Simulation summary

crystal  space group  case  method  remark  result  experiment
MgTiO3  I4/mcm  -  mBJ  doubtful  orientationally averaged effective hole mass (harmonic average) 0.812 m0  -
SbB₅N₆  P-6m2, No. 187  on the lattice of AlB5N6  DFT (LDA)  -  density of states N(E) averaged over approximately E_F ± 0.4 eV 0.086 states/eV per atom  -
ordered Cd₁.₅Hg₁.₅P₂  P-42m, No. 111  -  DFT-PBE  -  density 6.997 g/cm^3; average nearest-neighbor distance 2.728 angstrom; lattice constant a 6.347 angstrom; unit-cell edge length c 6.261 angstrom; ⟨d_NN⟩ (Hg site, 4-fold coordination) 2.757 angstrom  -
BC8 Ge  -  -3% biaxial strain in the (111) plane, other dimensions held  DFT-PBEsol  -  density of states N(E) averaged over approximately E_F ± 0.2 eV 0.207 states/eV per atom; total energy per atom referenced to zero strain 20.48 meV per atom; mean biaxial stress (tension positive) -5.513 GPa  -
antifluorite K₂Te  -  -  DFT-PBE  -  atomic volume 46.8 Å3/atom  volume 45.15 Å³/atom (diffraction)
Mg₄HfSnSi₂N₈  P1, No. 1  -  PET-OMAD-S (machine-learned potential)  without LO-TO splitting  highest Γ-point phonon frequency 856 1/cm  -
Co₄S₅F₃  Imm2, No. 44  -  DFT-PBE  -  computed bandgap 0.00 eV  -
CsW2S6  Fd-3m  -  DFT-PBE  -  formation enthalpy -0.44 eV/atom  -
SrAl2HfO6  I-42m  -  DFT-PBEsol  -  computed bandgap 3.17 eV  -
ScBN₂  Pmm2, No. 25  on the lattice of AlBN2  r2SCAN+rVV10  -  density of states N(E) averaged over approximately E_F ± 0.2 eV 0.141 states/eV per atom  -
baddeleyite-type HfO₂  -  -  DFT-PBEsol  -  computed minimum direct band gap 3.964 eV  smallest direct gap 5.61 eV (monoclinic, powder, 300 K, diffuse reflectance)
BaPbN₂C₂S₂Cl₂  Pm, No. 6  -  HSE06@PBE  -  computed minimum direct band gap 3.988 eV  -
Sc₂Se₃  R-3m, No. 166  -  PET-OMat-S+D3(BJ) (machine-learned potential)  without LO-TO splitting  highest Γ-point phonon frequency 294 1/cm  -
layered hexagonal AlN  -  -  DFT-PBE  without LO-TO splitting  highest Γ-point phonon frequency 677 1/cm  AlN (F-43m): highest zone-centre phonon 646 cm⁻¹ (film, infrared spectroscopic ellipsometry)
Al₄Te₂SeS  P31m, No. 157  -  DFT (LDA)  doubtful: it includes the strain energy of another functional's geometry  formation enthalpy -0.51 eV/atom  -
LaBiAl₂O₆  P4/mmm, No. 123  -  DFT-r2SCAN  -  formation enthalpy -2.97 eV/atom  -
TiSiO4  Cmmm  -  DFT-PBE  -  CBM effective mass 0.82 m0  -
NbW₂Al  Fm-3m, No. 225  -  LAK  -  density of states N(E) averaged over approximately E_F ± 0.2 eV 0.924 states/eV per atom; Fermi velocity averaged over the Fermi surface 4.311 10⁵ m/s  -
CoNi₃Si₈  Pm-3m, No. 221  +0.5% biaxial strain in the (001) plane  GFN1-xTB (tight binding)  -  total energy per atom referenced to zero strain 0.149 meV per atom; mean biaxial stress (tension positive) 0.327 GPa  -
AlCl₃  C2/m, No. 12  at 4 GPa  PBE+D3(BJ)  without LO-TO splitting  highest Γ-point phonon frequency 456 1/cm  -
LaYO₃  P3m1, No. 156  -  rev-vdW-DF2  -  computed bandgap 3.99 eV  -
ordered Hf₀.₅Zr₀.₅Se₂  R-3m, No. 166  -  DFT-PBE  -  density of states N(E) averaged over approximately E_F ± 0.2 eV 0.335 states/eV per atom  -
Cu₂AgSn₂  P3m1, No. 156  -  DFT-PBEsol  -  density 8.630 g/cm^3; average nearest-neighbor distance 2.633 angstrom; lattice constant a 4.409 angstrom; unit-cell edge length c 5.400 angstrom; ⟨d_NN⟩ (Cu site, 11-fold coordination) 2.796 angstrom  -
ordered ZnSe₀.₅Te₀.₅  R3m, No. 160  -  DFT-r2SCAN  -  atomic volume 25.4 Å3/atom  -